Computed values

At the GFN1-xTB (tight binding) level, 1T-moly disulfide (under an applied pressure of 4 GPa) (remark: doubtful: it relaxed to a cell whose proportions differ from the given one's by over 8%) shows a volume of 17 Å³/atom. When MoS2 (R3m) at ambient pressure is measured, the volume is 17.73 Å³/atom (diffraction).

According to DFT-PBEsol, monoclinic CFe2LaSi2Y (space group No. 8) (-2.4% uniaxial strain parallel to [010]) has a volume of 16 Å³/atom.

According to EAM (force field), Fe2Pd2Ni3 (space group C2/m) (+0.8% biaxial strain in the (001) plane) has a volume of 12 Å³/atom.

At the DFT-r2SCAN level, hexagonal C2Hf3S2Zr (space group No. 187) (P-6m2 chemical order, 20% hetero-pairs) shows a volume of 15 Å³/atom.

According to PET-MAD-S 1.6 (machine-learned potential), monoclinic Ge2Hg2S3Te (space group No. 8) has a volume of 24 Å³/atom.

At the DFT-PBEsol level, hexagonal Co3GeHf2 (space group No. 194) shows a volume of 14 Å³/atom.

At the MACE-MPA-0 (machine-learned potential) level, TaW2BC (space group Pmc21) shows a volume of 12 Å³/atom.

According to DFT-r2SCAN, monoclinic CdMg2S4Zn (space group No. 8) (under an applied pressure of 6 GPa) has a volume of 21 Å³/atom.

At the PET-MAD-S 1.6 (machine-learned potential) level, hexagonal Co2Cu3Zr3 (space group No. 189) (-0.75% uniaxial strain parallel to [0001]) shows a volume of 15 Å³/atom.

According to DFT-PBEsol, rhombohedral CPbSi8 (space group No. 160) has a volume of 19 Å³/atom.

At the PET-MAD-S 1.6+D3(BJ) (machine-learned potential) level, C3H3N7O3 (space group P-1) (+1.6% biaxial strain in the (100) plane) shows a volume of 11 Å³/atom. In experiments on unstrained C3H3N7O3 (P-1), the volume is 10.86 Å³/atom (150 K, diffraction).

According to DFT (LDA), rhombohedral AuFePd2 (space group No. 166) has a volume of 14 Å³/atom.

At the DFT-PBEsol level, Ni2SbPO8 (space group Imm2) shows a volume of 9 Å³/atom.

According to DFT-r2SCAN, Zr4AgIn3 (space group P4/mmm) has a volume of 21 Å³/atom.

At the MACE-MPA-0 (machine-learned potential) level, tetragonal Cu2Sn2Y (space group No. 129) ((001) in-plane biaxial strain of +1%) shows a volume of 21 Å³/atom.

According to DFT-PBEsol, body-centered tetragonal niobium(IV) oxide (space group No. 88) ((001) in-plane biaxial strain of +0.5%) has a volume of 12 Å³/atom. In the lab, unstrained NbO2 (I41/a) shows a volume of 11.71 Å³/atom (diffraction).

According to PET-OMat-S (machine-learned potential), alpha-HgNa has a volume of 27 Å³/atom. When HgNa (Cmcm) is measured, the volume is 25.26 Å³/atom (diffraction).

At the rev-vdW-DF2 level, rhombohedral GaInS3 (space group No. 160) shows a volume of 21 Å³/atom.

According to MACE-MPA-0 (machine-learned potential), perovskite cadmium metatitanate (space group No. 62) has a volume of 11 Å³/atom. Experimentally, CdTiO3 (Pna21) has a volume of 11.03 Å³/atom (diffraction).

According to EAM (force field), FeNi5Pt (space group Imm2) has a volume of 11 Å³/atom.

At the DFT-PBEsol level, rhombohedral CdMgO4Zn2 (space group No. 160) (-2% uniaxial strain parallel to [0001]) shows a volume of 13 Å³/atom.

At the r²SCAN+D3(BJ) level, triclinic C6H11NSe5 (space group No. 1) (under an applied pressure of 2 GPa) shows a volume of 11 Å³/atom.

At the DFT-HSE06 level, monoclinic Cs2InSb (space group No. 11) (+0.5% uniaxial strain parallel to [010]) shows a volume of 50 Å³/atom.

According to DFT (LDA), LaSn2TaO6 (space group Fm-3m) has a volume of 15 Å³/atom.

At the rev-vdW-DF2 level, trigonal S2TaTe2W (space group No. 156) ((0001) in-plane biaxial strain of -3.6%) shows a volume of 21 Å³/atom.

According to PET-OMat-S (machine-learned potential), orthorhombic Al8CoCu4Rh3 (space group No. 44) ((001) in-plane biaxial strain of +1.5%) has a volume of 14 Å³/atom.

At the DFT-r2SCAN level, Sr6ZnAl (space group Fmmm) shows a volume of 43 Å³/atom.

According to DFT-HSE06, orthorhombic Co6CuTi5 (space group No. 71) (-1.5% uniaxial strain parallel to [001]) has a volume of 12 Å³/atom.

According to SevenNet-0 (machine-learned potential), rhombohedral Ge4Si3 (space group No. 160) has a volume of 22 Å³/atom.

According to DFT-r2SCAN, tetragonal AgTi2 (space group No. 139) (+0.75% uniaxial strain parallel to [100]) has a volume of 17 Å³/atom.

According to DFT-r2SCAN, tetragonal CoMoNb (space group No. 107) has a volume of 14 Å³/atom.

According to PET-MAD-S 1.6 (machine-learned potential), Pb3ZrTi2O9 (space group Pm) has a volume of 13 Å³/atom.